Al2GaP2As (11-20) (P3m1), 7.9-Å-thick slab / DFT (PBE) / electron affinity χ 4.20 eV
ilmenite-type LiTaO3 (R-3) / PET-OMAD-S (machine-learned potential) / cell volume per atom 11.1 Å3/atom [experiment: LiTaO3 (R3c): volume 10.57 Å³/atom (293 K, diffraction)]
RbGeCl3 (P2_1/m) / HSE06@PBE / theoretical VBM–CBM gap 4.53 eV [experiment: optical gap 3.9 eV (powder, UV-visible absorption edge)]
Al2Ga4P3As3 (P1) / PET-MAD-S 1.6 (machine-learned potential) / incompressibility 72 GPa
CoNiGeSi (001) (P2_1), 13.6-Å-thick slab / DFT (PBE) / density of states within about 0.2 eV of the Fermi energy 0.411 states/eV per atom
Ba2Pd4BiAs3 (barium palladium bismuth arsenide) (I4mm), Cu_Pd defect, dopant: Cu, 12.5% / WC / density of states within about 0.4 eV of the Fermi energy 0.421 states/eV per atom
Li-Ga compound Li3Ga2 (R-3m), (0001) facet, 18.4-Å-thick slab / DFT-LDA / vacuum work function 4.31 eV
Ag-Sn compound Ag3Sn (Pmmn), (100) facet, 7.2-Å-thick slab / DFT (PBE) / density of states within about 0.2 eV of the Fermi energy 0.302 states/eV per atom
CdMgTe2 (cadmium magnesium telluride) (P3m1), (11-20) facet, 4.6-Å-thick slab / HSE06@PBE / theoretical Eg (direct) 3.241 eV
Mg-Sc compound Mg3Sc (Pm-3m), Pb_Mg defect, 1-in-24 replacement / PET-OMAD-S (machine-learned potential) / substitution energy -1.00 eV
Ag-Cu-Sn compound AgCu2Sn (Cmcm), (001) facet, 6.6-Å-thick slab / r2SCAN meta-GGA (remark: doubtful) / density of states within about 0.2 eV of the Fermi energy 0.387 states/eV per atom
Ce-Sn compound CeSn3 (Pm-3m), (111) facet, 10.9-Å-thick slab / MACE-MPA-0 (machine-learned potential) / specific surface energy 0.66 J/m2
WC-type NbN (11-20), 4.4-Å-thick slab / DFT (PBEsol) / density of states within about 0.2 eV of the Fermi energy 0.895 states/eV per atom
Ta-Fe compound Ta3Fe (Fm-3m) / r²SCAN+rVV10 / density of states within about 0.4 eV of the Fermi energy 0.862 states/eV per atom / near-EF spin polarization -18.51 % / highest spin moment of any atom 2.212 μB
Ir4NiPd3Ge3Si5 (Pm) / DFT (PBE) (remark: doubtful: it includes the strain energy of another functional's geometry) / ΔH_mix relative to Ir4Ni4Ge3Si5 (Pm) and Ir4Pd4Ge3Si5 (Pm) 8.336 meV atom⁻¹
SnSi5C6 (P31m), N_C defect (site 2 of 3), 1-in-18 replacement / r2SCAN meta-GGA / a-axis lattice constant 5.466 Å / lattice parameter c 5.153 Å / average bond length at the dopant site (4 nearest neighbors) 1.951 Å / relative change in mean atomic volume -0.215 %